L12 Fe₃Ge, +3% (001) biaxial strain by DFT-LDA -> electronic density of states near the Fermi level (within about 0.2 eV) 0.935 states/eV per atom, average electron speed at the Fermi level 2.174 10⁵ m/s, spin polarization around the Fermi energy -62.17 %, maximum site-projected spin moment 2.273 μ_B [experimental value: unstrained Fe3Ge (Pm-3m): ordered moment = 2.2 μB (for Fe, by magnetisation measurements)]
Hf₃Ge₂ (space group P4/mbm, tetragonal), at p = 5 GPa by r2SCAN meta-GGA -> electronic density of states near the Fermi level (within about 0.2 eV) 0.609 states/eV per atom